Computed values

LDA run on Nb2MoVS8 [P-6m2], Sb substituting for S (site 1 of 4), 12.5% Sb finished: density of states within about 0.4 eV of the Fermi energy = 0.479 states/eV per atom, net spin magnetisation per cell = 0.000 μ_B, maximum site-projected spin moment = 0.000 μ_B, spin polarization ratio near the Fermi energy = -5.55 %
HSE06 run on Rb2Hg2SnI4 [I4/mmm], (101) surface, 12.5 Å film finished: computed band-gap energy = 0.96 eV
HSE06 run on rhombohedral IrLu6O12 [R-3, No. 148] finished: ΔEf = -3.05 eV per atom
HSE06 run on tetragonal AuAgCs2Cl2Br4 [I4/mmm, No. 139], (100) facet, 3.8 Å thick finished: surface formation energy = 0.10 J m⁻²
r2SCAN run on triclinic Pt7MoN16 [P-1, No. 2], dopants far apart (remark: doubtful: the moment doesn't fit the electron count, so bands are partly filled on this k-mesh) finished: net spin magnetisation per cell = 4.631 μ_B, maximum site-projected spin moment = 1.563 μ_B
optB88-vdW run on tetragonal Ni5GeSi [P4/mmm, No. 123], Sn at the Ge position, sublattice concentration 1/4 finished: density of states within about 0.4 eV of the Fermi energy = 0.438 states/eV per atom
r2SCAN+D3(BJ) run on orthorhombic Cu13Au3 [Amm2, No. 38], neutral B interstitial defect, 32-atom cell, Au-rich growth conditions finished: E_f = 1.69 eV
PBEsol run on In2Pd7Ba3, (100)-oriented slab, thickness ≈ 14 Å, indices referred to the ordered cell, Mg substituted for the outermost In (remark: doubtful: a label or description may not fit the structure that was computed) finished: density of states within about 0.2 eV of the Fermi energy = 0.431 states/eV per atom
HSE06 run on hexagonal Co12Mo2TaTi [P-6m2, No. 187], neutral antisite Ti on the Mo sublattice, 48-atom cell, chemical potentials of the pure elements (remark: doubtful: it includes the strain energy of another functional's geometry) finished: E_f = -1.49 eV
WC run on cubic CuMn4S8 [F-43m, No. 216], (001) facet, 9.2 Å thick (remark: not the ground state) finished: density of states within about 0.2 eV of the Fermi energy = 0.379 states/eV per atom, spin polarization ratio near the Fermi energy = 17.31 %, maximum site-projected spin moment = 3.439 μ_B
r2SCAN+D4 run on C3N2H4I [C2/m], sheet, 1 layer finished: electron affinity (EA) = 2.93 eV
r2SCAN run on Hf2Pt9Zn [P4/mmm], Zr substituting for Hf, 1 in 8 finished: lattice parameter a = 3.984 angstrom, lattice parameter c = 11.83 angstrom, mean dopant–neighbour distance over the 12 closest atoms = 2.826 angstrom, ΔV/V (per-atom volumes) = 0.105 %
HSE06 run on cubic NiFr2Cl6 [Fm-3m, No. 225] finished: computed minimum direct band gap = 2.154 eV
optB88-vdW run on monoclinic In2Zn3Ba2 [C2/m, No. 12] finished: density of states within about 0.4 eV of the Fermi energy = 0.673 states/eV per atom
PBEsol run on tetragonal UCaLiF8 [I-4, No. 82], O at the F position (3-fold site), 6.25% O doping finished: lattice parameter a = 5.234 angstrom, lattice parameter c = 10.79 angstrom, mean separation between the doped site and its nearest neighbour (NN) = 1.865 angstrom, ΔV/V (per-atom volumes) = -0.976 %
LDA run on tetragonal In4Rh [P4/mmm, No. 123], (001) facet, 6.0 Å thick finished: density of states within about 0.2 eV of the Fermi energy = 1.006 states/eV per atom
r2SCAN run on TaZr2S6, neutral antisite Ta on the Zr sublattice in a sheet, 27-atom cell, chemical potentials of the pure elements (remark: doubtful: the cells may differ in a second way, such as a distortion that only some of them made, so their differences needn't come from the stated change) finished: E_f = 1.99 eV
r2SCAN run on MgRu2Sn2 [P4/mbm] finished: lattice parameter a = 7.452 angstrom, lattice parameter c = 3.209 angstrom, crystal density = 8.645 g/cm³, mean nearest-neighbour distance = 2.710 angstrom, minimum interatomic distance = 2.671 angstrom
vdW-DF-cx run on hexagonal BiIrY [P-62m, No. 189], (10-10) facet, 6.6 Å thick finished: computed band-gap energy = 0.00 eV
HSEsol run on pyrochlore Ir2Lu2O7 finished: density of states within about 0.4 eV of the Fermi energy = 0.356 states/eV per atom
HSE06 run on triclinic Cd4P7Te [P1, No. 1], dopants far apart (remark: doubtful: it includes the strain energy of another functional's geometry) finished: defect pairing energy (negative when pairing is favourable) = -0.728 eV
BEEF-vdW run on Pb6S2Te3Se [C2] (remark: doubtful) finished: me* = 0.16 mₑ
r2SCAN run on rhombohedral SnCoF6 [R-3, No. 148] finished: atomic volume = 13.3 Å³/atom [experiment: volume = 13.65 Å³/atom (diffraction)]
r2SCAN run on orthorhombic MoW2HfSi7As [Cmmm, No. 65], dopants far apart (remark: doubtful) finished: defect pairing energy (negative when pairing is favourable) = 0.113 eV
r2SCAN+rVV10 run on Ba2CdZnO2S2 [P3m1], (11-20) surface, 8.2 Å film finished: surface formation energy = 0.65 J m⁻²
HSE06 run on trigonal MnLiTlRbH6 [P3m1, No. 156] finished: atomic volume = 14.1 Å³/atom
LDA run on rhombohedral Bi3Pd2Ba [R-3m, No. 166], neutral N interstitial defect, calculated in a cell of 24 atoms finished: density of states within about 0.4 eV of the Fermi energy = 0.476 states/eV per atom
LDA (VWN) run on L12 Rh3Nb, Pd at the Nb position, 25% Pd doping finished: density of states within about 0.4 eV of the Fermi energy = 0.999 states/eV per atom
HSE06 run on Co2GaAl, (110) film, about 8 Å thick, with Mn for the outermost Al finished: magnetic moment per atom = 0.99 Bohr magnetons per atom
r2SCAN run on tetragonal Ti2Sr2AsSbOF2 [I4mm, No. 107], Cl at the O position, sublattice concentration 1/4 finished: lattice parameter a = 4.182 angstrom, lattice parameter c = 19.82 angstrom, mean dopant–neighbour distance over the 4 closest atoms = 2.365 angstrom, ΔV/V (per-atom volumes) = 3.311 %
HSEsol run on Mg2Cr2O7 [C2/m], (110) surface, 4.9 Å film finished: magnetic moment per atom = 0.18 Bohr magnetons per atom
r2SCAN run on trigonal MoTaC2 [P-3m1, No. 164], neutral Ta vacancy, calculated in a cell of 36 atoms finished: density of states within about 0.4 eV of the Fermi energy = 0.493 states/eV per atom